Benchmark for Cs2Re2S5 (R-3c)

Volume
- experiment: 29.16 Å³/atom (diffraction)
- calculated, rev-vdW-DF2: 28.85 Å³/atom
- calculated, r²SCAN+rVV10: 28.68 Å³/atom